First-principles data

C12H12F12 in P-1 by r²SCAN+rVV10 => lattice parameter a 6.181 Å, unit-cell parameter b 6.469 Å, unit-cell edge length c 8.748 Å, D_calc 1.956 g/cm3, average nearest-neighbour interatomic distance 1.210 Å
Zr2HfS2Se4 in P3m1, -1.5% biaxial strain in the (0001) plane by r²SCAN+rVV10 => lattice parameter a 3.680 Å, unit-cell edge length c 18.40 Å, D_calc 5.699 g/cm3, average nearest-neighbour interatomic distance 2.616 Å, shortest center-to-vertex distance in the Hf coordination polyhedron 2.537 Å, d_max from Hf to its first coordination shell 2.664 Å
FeIr7 in Fm-3m by DFT (PBEsol) (remark: not the ground state) => lattice parameter a 7.612 Å, D_calc 21.10 g/cm3, average nearest-neighbour interatomic distance 2.691 Å
PdSe2 in C2/m by DFT (PBEsol) => lattice parameter a 6.496 Å, unit-cell parameter b 3.757 Å, unit-cell edge length c 4.721 Å, D_calc 7.620 g/cm3, average nearest-neighbour interatomic distance 2.514 Å, lattice parameter β (conventional cell) 90.07 degrees; vs experiment: PdSe2 (distorted pyrite-type orthorhombic, Pbca): density 6.77 g/cm³
Y6AgIn5 in Cmmm by DFT (r2SCAN) => lattice parameter a 5.303 Å, unit-cell parameter b 15.92 Å, unit-cell edge length c 7.431 Å, D_calc 6.432 g/cm3, average nearest-neighbour interatomic distance 3.203 Å, shortest center-to-vertex distance in the Y coordination polyhedron 3.178 Å
LaYbH2O4 in Pm, -0.8% biaxial strain in the (100) plane by hybrid DFT (HSE06) => lattice parameter a 4.355 Å, unit-cell parameter b 3.689 Å, unit-cell edge length c 6.098 Å, D_calc 6.743 g/cm3, average nearest-neighbour interatomic distance 1.619 Å, shortest center-to-vertex distance in the Yb coordination polyhedron 2.235 Å
CoPd in Pmma, -1.5% biaxial strain in the (001) plane by DFT (PBEsol) => lattice parameter a 4.159 Å, unit-cell parameter b 2.597 Å, unit-cell edge length c 4.619 Å, D_calc 11.01 g/cm3, average nearest-neighbour interatomic distance 2.548 Å, shortest center-to-vertex distance in the Co coordination polyhedron 2.522 Å
alpha-Ta2C by DFT (r2SCAN) => lattice parameter a 3.114 Å, unit-cell edge length c 4.945 Å, D_calc 14.95 g/cm3, average nearest-neighbour interatomic distance 2.192 Å, shortest center-to-vertex distance in the Ta coordination polyhedron 2.192 Å, d_max from Ta to its first coordination shell 2.192 Å; vs experiment: a = 3.103, c = 4.938 Å (β, hexagonal), density 15.1 g/cm³ (298 K)
CsTcF6 in R-3m, +1.5% biaxial strain in the (0001) plane by DFT (r2SCAN) => lattice parameter a 5.721 Å, unit-cell edge length c 15.43 Å, D_calc 3.927 g/cm3, average nearest-neighbour interatomic distance 2.046 Å, shortest center-to-vertex distance in the F coordination polyhedron 1.878 Å, d_max from F to its first coordination shell 1.878 Å
NiCu5 in P2/m by DFT (PBEsol) => lattice parameter a 4.319 Å, unit-cell parameter b 2.516 Å, unit-cell edge length c 6.136 Å, D_calc 9.376 g/cm3, average nearest-neighbour interatomic distance 2.488 Å, lattice parameter β (conventional cell) 90.66 degrees
Fe4Ti3Si in Im-3m by DFT (r2SCAN) => lattice parameter a 5.762 Å, D_calc 6.858 g/cm3, average nearest-neighbour interatomic distance 2.495 Å, shortest center-to-vertex distance in the Ti coordination polyhedron 2.495 Å, d_max from Ti to its first coordination shell 2.495 Å
Mg2CdZnTe4 in Cm by DFT (r2SCAN) => lattice parameter a 15.00 Å, unit-cell parameter b 4.514 Å, unit-cell edge length c 7.849 Å, D_calc 4.675 g/cm3, average nearest-neighbour interatomic distance 2.728 Å, lattice parameter β (conventional cell) 99.90 degrees
LaYFe2CSi2 in Cm, +2.4% uniaxial strain along [010] by DFT (r2SCAN) => lattice parameter a 10.72 Å, unit-cell parameter b 4.068 Å, unit-cell edge length c 6.920 Å, D_calc 5.809 g/cm3, average nearest-neighbour interatomic distance 2.178 Å, shortest center-to-vertex distance in the C coordination polyhedron 1.779 Å
FeSn4 in P4/mcc by DFT (PBEsol) => lattice parameter a 6.113 Å, unit-cell edge length c 5.882 Å, D_calc 8.019 g/cm3, average nearest-neighbour interatomic distance 2.669 Å, shortest center-to-vertex distance in the Sn coordination polyhedron 2.669 Å, d_max from Sn to its first coordination shell 2.669 Å
MoMnF5 in C2/c by DFT (r2SCAN) => lattice parameter a 8.813 Å, unit-cell parameter b 6.563 Å, unit-cell edge length c 7.633 Å, D_calc 4.070 g/cm3, average nearest-neighbour interatomic distance 2.033 Å, lattice parameter β (conventional cell) 114.7 degrees
Li2TiF6 in P42/mnm by DFT (r2SCAN) => lattice parameter a 4.606 Å, unit-cell edge length c 8.855 Å, D_calc 3.107 g/cm3, average nearest-neighbour interatomic distance 1.903 Å, shortest center-to-vertex distance in the F coordination polyhedron 1.878 Å, d_max from F to its first coordination shell 2.049 Å; vs experiment: a = 4.63, c = 8.935 Å (diffraction)
Pt2Al3 in P6_3/mmc, at 6 GPa by DFT (r2SCAN) => lattice parameter a 3.853 Å, unit-cell edge length c 12.70 Å, D_calc 9.584 g/cm3, average nearest-neighbour interatomic distance 2.481 Å, shortest center-to-vertex distance in the Al coordination polyhedron 2.446 Å, d_max from Al to its first coordination shell 2.709 Å; vs experiment: Pt2Al3 (phase not stated) at ambient pressure: density 9.862 g/cm³ (phase stable below 1794 K, X-ray)
WCu5 in Amm2 by DFT (r2SCAN) => lattice parameter a 4.254 Å, unit-cell parameter b 2.520 Å, unit-cell edge length c 13.88 Å, D_calc 11.20 g/cm3, average nearest-neighbour interatomic distance 2.520 Å, shortest center-to-vertex distance in the W coordination polyhedron 2.520 Å
CsPrS2 in R-3m, at 1 GPa by DFT (PBEsol) => lattice parameter a 4.146 Å, unit-cell edge length c 23.60 Å, D_calc 4.792 g/cm3, average nearest-neighbour interatomic distance 2.966 Å, shortest center-to-vertex distance in the Cs coordination polyhedron 3.434 Å, d_max from Cs to its first coordination shell 3.434 Å; vs experiment: CsPrS2 (R-3m) at ambient pressure: a = 4.232, c = 24.054 Å
CoPt3GeSi3 in Pm, -2.4% biaxial strain in the (010) plane by DFT (r2SCAN) => lattice parameter a 5.290 Å, unit-cell parameter b 3.657 Å, unit-cell edge length c 5.867 Å, D_calc 11.72 g/cm3, average nearest-neighbour interatomic distance 2.348 Å, shortest center-to-vertex distance in the Co coordination polyhedron 2.315 Å
W2MoSiC4 in P3m1, -2% biaxial strain in the (0001) plane by DFT (r2SCAN) => lattice parameter a 3.054 Å, unit-cell edge length c 23.32 Å, D_calc 9.516 g/cm3, average nearest-neighbour interatomic distance 1.957 Å, shortest center-to-vertex distance in the Si coordination polyhedron 1.856 Å, d_max from Si to its first coordination shell 1.935 Å
Ca2Sn4Se3S3 in P2/m by DFT (PBEsol) => lattice parameter a 7.152 Å, unit-cell parameter b 4.128 Å, unit-cell edge length c 10.19 Å, D_calc 4.900 g/cm3, average nearest-neighbour interatomic distance 2.909 Å, lattice parameter β (conventional cell) 90.00 degrees
C4H12F4O2S2Sn2 in P-1, at 4.5 GPa by r²SCAN+D3(BJ) => lattice parameter a 5.138 Å, unit-cell parameter b 7.320 Å, unit-cell edge length c 7.271 Å, D_calc 3.183 g/cm3, average nearest-neighbour interatomic distance 1.377 Å, shortest center-to-vertex distance in the S coordination polyhedron 1.536 Å; vs experiment: C4H12F4O2S2Sn2 (P-1): a = 5.672, b = 7.76, c = 7.88 Å (single crystal, 100 K, single-crystal X-ray diffraction, on the paper's own axes)
YPd2Sb in Fm-3m by DFT (r2SCAN) => lattice parameter a 6.772 Å, D_calc 9.059 g/cm3, average nearest-neighbour interatomic distance 2.932 Å